DFT results

## monoclinic As2S3 in C2/m, No. 12
PBE+D3(BJ) results
calculated band-gap energy: 0.85 eV
measured: As2S3 (phase not stated): band gap 2.5 eV (single crystal, indirect, optical absorption)

## rhombohedral ordered Cd0.625Hg0.375S0.875Se0.125 in R3m, No. 160, uniaxially strained by +4.5% along [0001]
revPBE+D3(BJ) results
calculated band-gap energy: 0.00 eV

## rock salt KBr
MACE-MPA-0 (machine-learned potential) results
average volume per atom: 37.5 Å3/atom
measured: volume 35.94 Å³/atom (diffraction)

## orthorhombic ordered K0.5Na0.5BiHf2O6 in Pmm2, No. 25
HSE06@PBE results
calculated smallest valence-to-conduction band gap at the same k-point: 5.096 eV

## orthorhombic TiSi in Cmmm, No. 65, (001) in-plane biaxial strain of -4.5%, no out-of-plane cell relaxation
SCAN results
density of states within about 0.2 eV of the Fermi energy: 0.451 states/eV per atom

## tetragonal RbFeBr4 in P4/mmm, No. 123
DFT (PBEsol) results
ρ: 3.750 g cm⁻³
mean nearest-neighbour distance: 2.717 angstrom
lattice constant a: 4.994 angstrom
c-axis lattice parameter: 8.185 angstrom
mean first-shell distance ⟨R⟩ for the Br site: 2.490 angstrom

## WMo in Cmme, at 12 GPa
vdW-DF-cx results
lowest zone-center optical phonon frequency (negative if imaginary): 108.1 1/cm

## trigonal HfSiC2 in P3m1, No. 156, +2% strain along [0001], no Poisson relaxation
DFT (PBE) results
directionally averaged hole effective mass (harmonic mean): 0.669 m_e

## CsTlBrF2 in Imm2, -1% uniaxial strain along [001]
DFT (PBE) results
d_max from F to its first coordination shell: 2.246 angstrom
mean transverse strain ε_trans: 0.303 %

## 1T-WS2
GFN1-xTB (tight binding) results
density of states within about 0.2 eV of the Fermi energy: 0.382 states/eV per atom
mean Fermi speed: 4.399 10⁵ m/s
Hill shear modulus: 39.75 GPa
E_Hill: 98.19 GPa
total energy with respect to the R3m structure: 263.4 meV/atom
Hill-averaged Poisson ratio: 0.235
measured: WS2 (P63/mmc): Young's modulus 302.4 GPa (monolayer)

## BiSbSTe2, two-dimensional crystal, ε_biax = +1.5% in plane
DFT (PBE) results
remark: doubtful
VBM depth below vacuum: 5.25 eV

## triclinic ordered KLi4Ta0.5Nb0.5O5 in P1, No. 1, under biaxial strain of +1.6% in the (010) plane
optB86b-vdW results
directionally averaged hole effective mass (harmonic mean): 2.323 m_e